Calculated properties

Within HSE, CuAlBr4 (#112) is found to have a computed band gap of 3.99 eV. Experimentally, it has an optical gap of 4.39 eV (powder, diffuse reflectance onset). InSbTe3 (R3m) was studied in HSE, where its computed band gap equals 0.65 eV. B33 ZrNi (#63) was studied in r²SCAN, where its computed band gap equals 0.00 eV. In the lab, it shows a band gap of 0 eV (CrB type, a metal, no gap). Within HSE, olivine-type Mg2SiS4 (Pnma) is found to have a computed band gap of 4.02 eV.